| Formula | Space group | System | Method | Remark | Result | expt. |
|---|---|---|---|---|---|---|
| CuAgAl2S3Te | Cm, No. 8 | - | SCAN0 | doubtful: it includes the strain energy of another functional's geometry | energy per atom referenced to the P1-ordered phase with 67% unlike pairs 20.77 meV/atom | - |
| Sn2GeTe3 | C2/c | - | BEEF-vdW | - | theoretical VBM–CBM gap 0.25 eV | - |
| InGaS3 | P6_1, No. 169 | - | DFT (PBEsol) | - | theoretical VBM–CBM gap 2.10 eV | band gap 2.73 eV (imaging spectroscopic ellipsometry) |
| Sc5HfN5 | C2/m | - | r2SCAN meta-GGA | - | unit-cell edge length a 10.12 angstrom; b-axis lattice constant 4.500 angstrom; unit-cell edge length c 6.380 angstrom; density 5.709 g/cm^3; average nearest-neighbor distance ⟨d_NN⟩ 2.211 angstrom; interaxial angle β in the conventional cell 108.6 ° | - |
| SrAuNiBiSb | P4/nmm, No. 129 | - | DFT-LDA | doubtful: it includes the strain energy of another functional's geometry | enthalpy of formation -0.52 eV atom⁻¹ | - |
| HfO2 | Pbcn | +0.75% uniaxial strain along [001] | DD-RSH-CAM | - | theoretical VBM–CBM gap 7.46 eV | unstrained HfO2 (monoclinic, P21/c): band gap 5.7 eV |
| C3H5N3O8 | Cmc2_1, No. 36 | ε_biax = -1% in the (001) plane | rVV10 | doubtful | m_e* 6.40 m_e | - |
| GeSiO4 | C2221 | - | DFT (PBEsol) | - | volume per atom 14.6 Å³ per atom | - |
| Cr2NiCu | P4/mmm | - | r2SCAN meta-GGA | - | net spin moment 0.00 μB/atom | - |
| Lu5BiTe4 | Immm, No. 71 | - | HSE06 hybrid DFT | - | enthalpy of formation -1.20 eV atom⁻¹ | - |
| Cd3Zn5S4Se4 | P3m1 | - | DFT (PBEsol) | - | enthalpy of formation -0.66 eV atom⁻¹ | - |
| AuCuBrI | P3m1, No. 156 | - | DFT (PBEsol) | without LO-TO splitting | highest optical phonon frequency at Γ 178 1/cm | - |
| SrNiSb2O6 | R3, No. 146 | - | DFT (PBEsol) | doubtful | m_h* (harmonic average over directions) 3.893 m_e | - |
| Rb2SiSb2 | Ibam, No. 72 | - | DD-r2SCANH | - | theoretical VBM–CBM gap 1.55 eV | - |
| RuIrNi3Al5 | P-1, No. 2 | P-1 ordered phase, 33% dissimilar pairs | BEEF-vdW | - | electronic density of states near the Fermi level (within about 0.4 eV) 0.536 states/eV per atom | - |
| ScSeCl7 | P1, No. 1 | - | HSE06+D3(BJ) | - | theoretical E_g (direct) 4.208 eV | - |
| Zn6STe5 | P3m1, No. 156 | ε_biax = -1.5% in the (10-10) plane | r2SCAN meta-GGA | - | volume per atom 26.6 Å³ per atom | - |
| C4H8I4Sn | P-42_1c, No. 114 | - | r2SCAN+D3(BJ) | - | lowest Γ-point phonon frequency excluding acoustic modes (imaginary reported as negative) 16.19 1/cm | - |
| SrMg4O5 | C2/m, No. 12 | ε_biax = +4.5% in the (001) plane | DFT (PBEsol) | - | m_e* 0.31 m_e | - |
| NpSi3 | P4/mmm, No. 123 | ε_biax = +2.4% in the (001) plane | HSE06 hybrid DFT | - | net spin moment 0.00 μB/atom | - |
| CS2 | Cmce, No. 64 | ε_biax = -0.8% in the (001) plane | rVV10 | - | photon energy at which the absorption coefficient reaches 10 μm⁻¹ 2.887 eV; optical reflectivity at a wavelength of 589 nm 21.67 %; n(589 nm) 2.742; extinction coefficient at 589 nm 0.000; n(193 nm) 1.758; extinction coefficient at 193 nm 0.298 | - |
| tetragonal CaTiO3 perovskite | - | uniaxial strain ∥ [110]: -1.5% | HSE06 hybrid DFT | - | theoretical E_g (direct) 3.904 eV; strain energy 2.389 meV/atom; σ (uniaxial, tension positive) -4.733 GPa | unstrained CaTiO3 (orthorhombic perovskite, Pnma): smallest direct gap 3.5 eV (Gamma-Gamma, approximate) |
| KNa2YCl6 | R3 | +3% biaxial strain in the (0001) plane, other dimensions held | r2SCAN meta-GGA | - | strain energy 5.901 meV/atom; half-trace of the in-plane stress tensor (compression negative) 1.261 GPa | - |
| Ag12Bi3Sn | P4/mmm, No. 123 | - | DFT (PBEsol) | - | volume per atom 19.3 Å³ per atom | - |